DFT results

AgAl(11-20) surface in R-3m, #166, film 8.9 angstroms in thickness / optB88-vdW (remark: doubtful: it includes the strain energy of another functional's geometry) / surface energy 0.93 J/m²
ordered AlIn0.5Ga0.5O3 in R3, #146, neutral In on the Al site (site 1 of 2), supercell size: 40 atoms, reference: pure elements / r²SCAN (remark: doubtful) / formation energy 4.80 eV
titanium dioxide(B) / Buckingham (force field) / volume 11.9 Å³ per atom; vs observed: TiO2 (P42/mnm): volume 10.41 Å³/atom (diffraction)
NaLaO2 (sodium lanthanum oxide) in I41/amd, #141, (001)-oriented surface, film 8.5 angstroms in thickness / PBEsol / electron affinity 1.22 eV
bcc tantalum / PBE / lattice constant a 3.321 Å / density 16.41 g/cm³ / mean distance to the nearest neighbour 2.876 Å / mean distance from Ta to its 8 nearest neighbours 2.876 Å; vs observed: a = 3.3 Å (bcc, 298 K), density 16.69 g/cm³ (given as specific gravity)
PtZn2 in Fm-3m / PBE / lattice constant a 5.979 Å
Ge2Sb2Te5 (GST) in Cm, #8, (010)-oriented surface, film 12.2 angstroms in thickness / HSE06 / calculated band gap 0.77 eV; vs observed: bulk Ge2Sb2Te5 (hexagonal): optical gap 0.5 eV (indirect, r = 2, approximate, Tauc plot)
PtCuAl2 in P21, #4 / PBEsol / formation energy -0.65 eV per atom
ordered Hf0.75Zr0.25O2 in Pmm2, #25, neutral vacancy on the Hf sublattice (site 1 of 2), 24 atoms per supercell / PW91 / net spin moment of the cell 4 μB / largest spin moment on one atom 0.586 μB
ordered Sn2.5Ge0.5C2 in Cm, #8, neutral vacancy on the C sublattice (site 1 of 4), supercell size: 30 atoms, reference: pure elements / LDA (remark: doubtful: it includes the strain energy of another functional's geometry) / formation energy -2.56 eV
β-NaFeO2-type lithium indium diselenide(010) surface, film 12.8 angstroms in thickness / PBE / mean distance to the nearest neighbour 2.552 Å / distance between the film's outermost nuclei 11.16 Å / shortest distance between two atoms 2.467 Å
AlGa2N3 in Imm2, (100) surface, 7.9 Å film / r²SCAN / ionization energy 5.79 eV
Cu2ZnGeSe4 (copper zinc germanium selenide) in I-4, #82, Pt incorporated on the Cu sublattice (site 1 of 2), 1 out of 8 / PBE (remark: doubtful: it includes the strain energy of another functional's geometry) / substitution energy 1.12 eV
ordered In0.5Al0.5BSb2(010) surface in Cm, #8, film 6.1 angstroms in thickness / PBEsol / electron affinity 3.95 eV
CoNiSi2(100) surface in P21, #4, film 8.9 angstroms in thickness / PBE / surface energy 1.93 J/m²
rock-salt strontium sulfide in Fm-3m, #225, Se incorporated on the S sublattice, 1 out of 27 / PBEsol / substitution energy 0.33 eV
Sn2GeZnO4 in Pm, #6, 2D form, 2L / rVV10 / hole mass (harmonic mean over directions) 1.103 m_e
In2AlSb3(11-20) surface in P3m1, #156, film 9.1 angstroms in thickness / PBE / electron affinity 3.69 eV
InGaAlP3(110) surface in C2221, #20, film 5.3 angstroms in thickness / SevenNet-l3i5 (machine-learned potential) / surface energy 0.76 J/m²
beta-GaSe in P63/mmc, sheet, 1 layer / HSE06@PBE / calculated band gap 2.86 eV; vs observed: GaSe (P63/mmc): band gap 2.3 eV (film, 3 layers, 77 K, scanning tunnelling spectroscopy)
Li2SnN2 in P-3m1, (10-11) surface, 5.1 Å film / PW91 / electron affinity 2.70 eV
ScNi2Si2(100) surface in I4/mmm, #139, film 3.8 angstroms in thickness / PBE / density of states within about 0.2 eV of the Fermi level 0.711 states/eV per atom
MoRu3(0001) surface in P63/mmc, #194, film 10.7 angstroms in thickness / LDA / work function 5.01 eV
ordered Ge0.5Si0.5P in Cm, #8 / r2SCAN+D3(BJ)-ATM / formation energy -0.09 eV per atom